crystal & symmetry & system & method & mean atomic volume [Å3/atom] & observed \\
\hline
alpha-Tl & - & - & SCAN & 29.6 & volume = 28.57 Å³/atom (297 K, diffraction) \\
Sm2TiAlO6 & P4/mmm & at 3 GPa & MACE-MPA-0 (machine-learned potential) & 11.1 & - \\
tetragonal LuBiAl$_{2}$O$_{6}$ & P4/mmm & - & DFT (LDA) & 9.9 & - \\
hcp Cu & P6$_{3}$/mmc & - & EAM (force field) & 12.0 & Cu (Fm-3m): volume = 11.50 Å³/atom (diffraction) \\
rhombohedral InAlO$_{3}$ & R32 & - & DFT-PBEsol & 10.6 & - \\
trigonal TiO$_{2}$ & P3$_{1}$21 & - & DFT-PBE & 20.0 & TiO2 (P42/mnm): volume = 10.39 Å³/atom (diffraction) \\
theta-CuGa$_{2}$ & - & +1.5% uniaxial strain along [110] & CHGNet 0.3.0 (machine-learned potential) & 16.3 & unstrained CuGa2 (P4/mmm): volume = 15.59 Å³/atom (diffraction) \\
trigonal MoVS$_{2}$Se$_{2}$ & P3m1 & +2.4% biaxial strain in the (0001) plane & PBE+D3(BJ) & 18.8 & - \\
cubic ordered Sn$_{0.875}$Ge$_{0.125}$ & P-43m & - & DFT (LDA) & 32.7 & - \\
GeSi3 & P3m1 & +0.8% uniaxial strain along [0001] & DFT-PBEsol & 20.8 & - \\
tetragonal CuIn$_{2}$SbS$_{2}$ & I-4m2 & - & DFT-PBE & 26.3 & - \\
trigonal HfO$_{2}$ & P3$_{1}$21 & - & SevenNet-l3i5 (machine-learned potential) & 25.1 & HfO2 (P21/c): volume = 11.53 Å³/atom (diffraction) \\